compound; space group; system; functional; remark; result; experiment
Cu2Sb-type manganese aluminum germanide; -; +1% uniaxial strain along [100], other dimensions held; HSE06; doubtful; "E_strain 0.676 meV atom⁻¹; uniaxial tensile stress (negative in compression) 1.179 GPa"; -
In3Al2P3Sb2; Imm2; on the lattice of In3Al2As3Sb2; r2SCAN; -; "strong-absorption onset (α = 10 μm⁻¹) 2.027 eV; R(589 nm) 35.87 %; 589 nm refractive index 3.908; k at 589 nm 0.536; 193 nm refractive index 1.112; k at 193 nm 2.287"; -
tetragonal carbon ditelluride (CTe2); P42/mnm; -; TM; -; hole effective mass (harmonic mean over directions) 0.536 m_e; -
orthorhombic TaMoCo3Al3; Pmm2; -; HSE06; -; magnetization M 0.7 μB/atom; -
rhombohedral In2Ga3Al2P7; R3m; -; GFN1-xTB (tight binding); -; atomic volume 23 Å^3/atom; -
RbAgC2; P42/mmc; on the lattice of CsAgC2; r2SCAN; -; calculated minimum direct band gap 2.999 eV; -
CdBr2; -; sheet, +2% uniaxial strain in its plane, at right angles to a shortest lattice vector, other dimensions held; LDA; -; ionization energy 7.5 eV; -
tetragonal cadmium aluminate (CdAl2O4); P-42m; -; RPA@r2SCAN; doubtful: it includes the strain energy of another functional's geometry; ΔHf -2.6 eV atom⁻¹; CdAl2O4 (Fd-3m): formation enthalpy -1917 kJ/mol (298 K, Kubaschewski's thermochemical tables)
tetragonal InZrN2; P4/mmm; -; r2SCAN; -; "D_calc 7.670 g cm⁻³; nearest-neighbor distance averaged over all atoms 2.316 Å; cell length a 3.276 Å; unit-cell edge length c 4.722 Å; mean bond length between the In site and its 6 nearest neighbours 2.331 Å"; -
tetragonal Hf5Ir4Pd; P4/mmm; -; PET-MAD-S 1.6 (machine-learned potential); without LO-TO splitting; maximum zone-center phonon frequency (no LO-TO splitting) 166 cm⁻¹; -
monoclinic Hf2TiSiO8; P2/m; at 6 GPa; r2SCAN; -; atomic volume 11 Å^3/atom; -
monoclinic Cu2B2S2TeSe; C2; -; AM05; -; calculated bandgap 1.2 eV; -
TlSbF8; Amm2; -; r2SCAN; -; median ħω of optical transitions 10.55 eV; -
tetragonal GaBP2; P-4m2; -; MACE-MPA-0 (machine-learned potential); without LO-TO splitting; maximum zone-center phonon frequency (no LO-TO splitting) 493 cm⁻¹; -
TiWMn4; P-3m1; -; r2SCAN; -; atomic volume 12 Å^3/atom; -
tetragonal Pt5InGe; P4/mmm; -1.5% biaxial strain in the (001) plane; r2SCAN; -; "DOS within ~0.2 eV of EF 0.387 states/eV per atom; E_strain 6.762 meV atom⁻¹; ⟨σ∥⟩ (tension positive) -4.611 GPa"; -
hafnium indium carbide MAX phase; P63/mmc; -; r2SCAN; -; "cell length a 3.310 Å; unit-cell edge length c 14.78 Å; D_calc 11.46 g cm⁻³; nearest-neighbor distance averaged over all atoms 2.481 Å; smallest first-neighbour distance of carbon 2.263 Å; longest C bond length in the first coordination shell 2.263 Å"; a = 3.31 Å (powder, X-ray diffraction), density 11.57 g/cm³ (theoretical density from lattice parameters)
A7 phosphorus; R-3m; -; LDA; -; "R(589 nm) 62.64 %; 589 nm refractive index 4.576; k at 589 nm 4.231; 193 nm refractive index 0.992; k at 193 nm 3.134"; P (white, I-43m): refractive index 2.144 (at 589 nm, 298 K)
L21 UNi2In; -; -; PBEsol; -; bulk elastic modulus 155 GPa; -
cubic HfFe5; F-43m; -; PBEsol; -; "DOS within ~0.2 eV of EF 0.889 states/eV per atom; spin polarisation near the Fermi level -22.65 %; polycrystalline shear modulus in the Voigt-Reuss-Hill approximation 89.95 GPa; Young's modulus (Voigt–Reuss–Hill average) 232.9 GPa; C11 290.8 GPa; C12 138.2 GPa"; -
TaNb2MoS8; Pmm2; -; r2SCAN+D3(BJ); -; ΔHf -1.2 eV atom⁻¹; -
monoclinic K3NaAu2As2; Pm; at 8 GPa; PBEsol; -; calculated minimum direct band gap 0.647 eV; -
AlB3N3Sb; P-6m2; on the lattice of AlB3N3As; rev-vdW-DF2; -; "R(589 nm) 27.39 %; 589 nm refractive index 3.084; k at 589 nm 0.557; 193 nm refractive index 1.869; k at 193 nm 1.920"; -
Au2AlGaSSe3; P1; on the lattice of Ag2AlGaSSe3; r2SCAN; -; "polycrystalline shear modulus in the Voigt-Reuss-Hill approximation 16.63 GPa; Young's modulus (Voigt–Reuss–Hill average) 43.54 GPa; Voigt-Reuss-Hill Poisson ratio ν_VRH 0.309; longitudinal wave speed cL in a polycrystal 3.012 km/s; polycrystalline transverse sound velocity 1.583 km/s"; -